1. GaAsSe in R-3m: G₀W₀@HSE06 with spin-orbit coupling inversion energy by G0W0 (negative if inverted) 1.35 eV, margin of the class by G0W0 1.35 eV
2. CaDy2Ta2WN6 in Cmcm, (001) surface: DFT-r2SCAN (remark: may be polar) surface energy 3.94 J/m²
3. Be2Si2C3(001) in P42/nmc, No. 137: DFT-r2SCAN surface energy 1.74 J/m²
4. BiO4I in Pca21, No. 29: r2SCAN+rVV10 net magnetic moment 0.00 μB per atom
5. MnYCsS3 in Cmcm, No. 63: r2SCAN+rVV10 net magnetic moment 0.00 μB per atom
6. PtFeP6 in Pn-3, No. 201: DFT-HSE06 theoretical least direct gap 0.50 eV
7. InCdMgAsSe2 in P3m1, No. 156, bands: hse06, direction: fastest, kelvin: 300, field: 100, length: 50: ensemble Monte Carlo (on r2SCAN's valleys corrected by HSE06) mean velocity of electrons over their first 50 nm at 100 kV/cm 4.72 10⁷ cm/s, electron mobility along the field by Monte Carlo 2000 cm²/(V s)
8. TaSc2C2N in P-3m1, No. 164: Meep, on r2SCAN wire-grid extinction ratio at 248 nm 49.1 dB, wire-grid transmittance at 248 nm 40 %
9. GaIn2NaF6 in Fm-3m, No. 225: DFT-r2SCAN density 4.90 g/cm³, cohesive energy 3.88 eV/atom
10. SnZnRu4V2(103) in P4/mmm, No. 123: DFT-r2SCAN work function 4.28 eV
11. Sn3Ti5 in P63/mcm, No. 193: DFT-r2SCAN theoretical band gap 0.00 eV
12. Nb6Zr(12-32) in R-3, No. 148: DFT-r2SCAN surface energy 2.27 J/m²
13. ZrSc3C3O in Pmmm, No. 47: DFT-r2SCAN density 4.65 g/cm³, energy above competing phases 64 meV/atom, cohesive energy 6.84 eV/atom, states at Fermi level 0.32 per eV per atom
14. W4Ta5Sb3 in P42/mmc, No. 131: r2SCAN+rVV10 density 16.02 g/cm³, energy above competing phases 247 meV/atom, cohesive energy 6.89 eV/atom, states at Fermi level 0.46 per eV per atom
15. TaCdTl2S2 in R3m, No. 160: r2SCAN+rVV10, for the best-conducting or the mean polarisation (remark: above a zero of ε1 at 4.50 eV that is too damped to count) energy of the lowest plasmon for the best-conducting or the mean polarisation 10.67 eV
16. NbAsO5 in P-1, compare: structure: DFT-PBEsol volume in PBEsol 10.58 Å³ per atom, formation energy in PBEsol -1.917 eV per atom
17. Cd4Se3S in I-42m: DFT-r2SCAN density 5.34 g/cm³, energy above competing phases 4 meV/atom, cohesive energy 2.62 eV/atom
18. MgAl8O18N2 in P-3, No. 147: DFT-HSE06 theoretical least direct gap 3.18 eV
19. CaSiTeO6 in P-6c2, No. 188: TASK theoretical excess of the least direct gap over the band gap in TASK 0.29 eV
20. K2Hf3O8 in P-1, No. 2: r2SCAN0 electronic permittivity 2.93, lowest optical vibration at Γ 61 cm⁻¹, highest vibration at Γ, with the longitudinal shift 1005 cm⁻¹
21. SnGeSiO6 in P312, No. 149: DFT-r2SCAN bulk modulus 248 GPa
22. FeMgLuO4 in R3m, No. 160: r2SCAN+U largest atomic moment 3.86 μB, magnetisation 0.00 T, lead of parallel spins over the best other order -169 meV per magnetic atom
23. Hf4Al3SiC7 in P3m1: DFT-r2SCAN formation energy -0.67 eV per atom
24. Bi6PbO12 in P-1, No. 2: DFT-r2SCAN shear modulus 33 GPa, Young's modulus 86 GPa
25. Al5La9S21 in R3, No. 146: r2SCAN, for one domain at 0 K size of the longitudinal piezoelectric coefficient d along c 32.3 pC/N
26. NiBaO3 in P63cm, No. 185, temperature: 300: Boltzmann equation in r2SCAN+U mean lattice thermal conductivity at 300 K by the Boltzmann equation in r2SCAN+U 14.95 W/(m K), lattice thermal conductivity in r2SCAN+U at 300 K in the worst direction 2.66 W/(m K), ratio of the lattice thermal conductivity in r2SCAN+U at 300 K in the best direction to that in the worst 14.8, mean width of the phonons, as a share of their frequency, in r2SCAN+U at 300 K 1.4 %, share of the lattice thermal conductivity that is tunnelling between modes at 300 K by the Boltzmann equation in r2SCAN+U 4.75 %
27. SrBr2O6 in P21, No. 4: DFT-r2SCAN volume 16.9 Å³ per atom
28. AlGa4 in R-3, No. 148: DFT-r2SCAN volume 19.0 Å³ per atom
29. P2S3 in P21, No. 4: DFT-HSE06 theoretical least direct gap 2.94 eV
30. Nb2PbO6 in Pbcn, No. 60: DFT-r2SCAN volume 13.7 Å³ per atom [experiment: Nb2PbO6 (R3m): volume 13.62 Å³/atom (diffraction)]
31. W3In2O12 in Pm, No. 6: DFT-r2SCAN (remark: without LO-TO splitting) highest zone-center phonon frequency 1045 cm⁻¹
32. VO2Cl in Pnma, No. 62, gap: HSE06, wavelength: 589, thickness: 500: r2SCAN+rVV10 with independent particles and HSE06's gap, at long wavelengths long-wave refractive index by independent particles 2.18, long-wave birefringence by independent particles 0.198